DFT results

RhMoTi3(001) surface (Cmcm), 8.8 Å thick by HSE12s -> calculated VBM–CBM gap 0.00 eV
W8Cr (I4/mmm), (110) surface, 13.2 Å film by r2SCAN meta-GGA -> calculated VBM–CBM gap 0.00 eV
Ni3PtPdGeSi3 (Pm) by r2SCAN meta-GGA -> calculated VBM–CBM gap 0.00 eV
Ag3Pt (Pm-3m) by HSE03 -> calculated VBM–CBM gap 0.00 eV
AlBAs2(11-20) surface (R3m), 3.7 Å thick by DFT-LDA -> calculated VBM–CBM gap 1.09 eV
ThNa2P2(11-20) surface (P-3m1), 10.9 Å thick by HSEsol -> calculated VBM–CBM gap 1.57 eV
L21 AlNi2Ta(110) surface, 6.3 Å thick by DFT-LDA -> calculated VBM–CBM gap 0.00 eV; vs lab value: bulk AlNi2Ta (Heusler, Fm-3m): band gap 0 eV (a metal, no gap)
Ba4PBiO(100) surface (I4mm), 12.8 Å thick by HSE06 hybrid DFT -> calculated VBM–CBM gap 0.00 eV
CoRuHfSc(110) surface (P4mm), 4.5 Å thick by HSE06 hybrid DFT -> calculated VBM–CBM gap 0.00 eV
CuGdGe (P6_3/mmc) by SOGGA -> calculated VBM–CBM gap 0.00 eV
SnTe (P63/mmc), (11-20) surface, 10.8 Å film by HSE06 hybrid DFT -> calculated VBM–CBM gap 0.00 eV; vs lab value: bulk SnTe (NaCl type, Fm-3m): band gap 0.18 eV (at L)
GaCs3F6(11-20) surface (R-3), 13.4 Å thick by HSE06 hybrid DFT -> calculated VBM–CBM gap 6.96 eV
Sb6S4Te5 (Cm), sheet, 2 layers thick by r²SCAN+D3(BJ) -> calculated VBM–CBM gap 0.67 eV
PtFe5 (R-3m) by HSE06 hybrid DFT (remark: not the ground state) -> calculated VBM–CBM gap 0.00 eV
Mo3V, (010) film, ~9 Å thick ({110} of the parent cubic lattice), outermost V replaced by Nb by r2SCAN meta-GGA -> calculated VBM–CBM gap 0.00 eV
ordered BaSrSi0.25Ge0.75 (P-43m) by HSE06 hybrid DFT -> calculated VBM–CBM gap 0.56 eV
Ag2Au3(110) surface (I4/mmm), 6.1 Å thick by r2SCAN meta-GGA -> calculated VBM–CBM gap 0.00 eV
IrRh4In5 (P4/mmm) by TM -> calculated VBM–CBM gap 0.00 eV
ReMoS3Te (Pm), sheet, layer count 1 by vdW-DF2 -> calculated VBM–CBM gap 0.00 eV
IrZr(001) surface (Cmcm), 8.6 Å thick by HSE06 hybrid DFT -> calculated VBM–CBM gap 0.00 eV
Fr2SnI4 (I4/mmm), (100) surface, 15.3 Å film by HSE06 hybrid DFT -> calculated VBM–CBM gap 1.76 eV
ordered Cd0.6Zn0.4S0.6Se0.4(100) surface (Imm2), 8.1 Å thick by HSE06 hybrid DFT -> calculated VBM–CBM gap 2.50 eV
NbPtCu, (11-20) film, about 9 Å thick, with Ni for the outermost Cu by v2-sregTM -> calculated VBM–CBM gap 0.00 eV
Ti2HfTe6 (P-31m), sheet, 4 layers thick by HSE06+D3(BJ) -> calculated VBM–CBM gap 0.00 eV
Tl3SeF(100) surface (P2_1/m), 15.2 Å thick by HSE06 hybrid DFT -> calculated VBM–CBM gap 1.16 eV
Ni3GeSi2, (001) film, thickness ≈ 8 Å, indexed as {101} in the underlying tetragonal cell, Pt substituted for the outermost Ni by HSE06 hybrid DFT -> calculated VBM–CBM gap 0.00 eV
ZnPt5Co4(110) surface (P4/mmm), 5.7 Å thick by r²SCAN+rVV10 -> calculated VBM–CBM gap 0.00 eV
Al4Cu3Pt (Im-3m) by HSE12s -> calculated VBM–CBM gap 0.00 eV
Ni8Sb (I4/mmm), (001) surface, 5.4 Å film by HSE06 hybrid DFT -> calculated VBM–CBM gap 0.00 eV
Nb5Se4 (I4/m) by SG4 -> calculated VBM–CBM gap 0.00 eV; vs lab value: band gap 0 eV (a metal, no gap)
Sn6AuPd8(0001) surface (R-3), 10.9 Å thick by HSE06 hybrid DFT -> calculated VBM–CBM gap 0.00 eV
InPdPtLa(11-20) surface (R3m), 9.2 Å thick by HSE12s+SOC -> calculated VBM–CBM gap 0.00 eV